Simulation summary

DFT-LDA run on PtTi₂S₂Se₄ (P3m1) (remark: doubtful: it includes the strain energy of another functional's geometry) finished: formation energy = -1.01 eV/atom
DFT (r2SCAN) run on Co₂PBr (P6̄m2), -1.5% (0001) biaxial strain finished: average v_F = 2.196 10⁵ m/s, energy difference ΔE with respect to the unstrained lattice = 5.425 meV/atom, average in-plane normal stress (+ tensile, − compressive) = -4.032 GPa
DFT (PBEsol) run on SnPbSe₂ (R3̄m), at the lattice parameters of PbSnS₂ finished: C44 = 72.67 GPa
GFN1-xTB (tight binding) run on MoWSSe₃ (P3m1), (0001)-plane biaxial strain: +3%, cell clamped out of plane (remark: doubtful: the gap is so narrow that the bands may be inverted) finished: average electron effective mass = 1.13 m₀
DFT-LDA run on InB₄As₅ (R3m) finished: theoretical bandgap energy = 0.00 eV
DFT (r2SCAN) run on Mn₂Cd₂O₇ (Fd3̄m) finished: magnetization M = 0.36 μB per atom
hybrid DFT (HSE06) run on SnVS₄ (P3m1) finished: magnetization M = 0.17 μB per atom
DFT (r2SCAN) run on SnTi₅N₆ (C2/m) finished: density of states within about 0.4 eV of the Fermi energy = 0.431 states/eV per atom
revTPSS run on Ru₃YSi₂ (P6/mmm) finished: density of states within about 0.2 eV of the Fermi energy = 0.903 states/eV per atom
DFT (PBE) run on Cr₂SiO₄ (Fddd), uniaxial strain ε = -3% along [001] finished: magnetization M = 0.00 μB per atom
DFT (PBEsol) run on ordered Hf₀.₃₇₅Ti₀.₆₂₅Si (Pmm2), external pressure of 10 GPa finished: cell volume per atom = 14.3 A^3/atom
DFT (PBEsol) run on NiPdCoMn (Pmm2), +1.5% (001) biaxial strain finished: density of states within about 0.2 eV of the Fermi energy = 0.844 states/eV per atom, average v_F = 2.772 10⁵ m/s, spin polarization near the Fermi level = -45.97 %, largest local magnetic moment (spin contribution) = 3.390 μ_B, energy difference ΔE with respect to the unstrained lattice = 5.946 meV/atom, average in-plane normal stress (+ tensile, − compressive) = 5.195 GPa
DFT (r2SCAN) run on PbCsBrCl₂ perovskite (P4/mmm), -3% (100) biaxial strain finished: theoretical bandgap energy = 1.96 eV [lab value: unstrained PbCsBrCl2 (alloy, Pnma): band gap = 2.88 eV]
PET-MAD-S 1.6+D3(BJ) (machine-learned potential) run on AlGa₃In₃P₇ (R3m) finished: formation energy = -0.44 eV/atom
DFT (PBEsol) run on Ni₄N (Pm3̄m) finished: crystallographic density D_x = 8.335 g/cc, mean nearest-neighbour distance = 1.989 Å, unit cell dimension a = 3.673 Å, first-shell ⟨d⟩ at the Ni site = 2.344 Å [lab value: a = 3.72 Å (cubic, Fe4N type)]
PET-OMat-S (machine-learned potential) run on ordered Ba₀.₅Sr₀.₅Si₂ (P3̄m1) finished: compression modulus = 52 GPa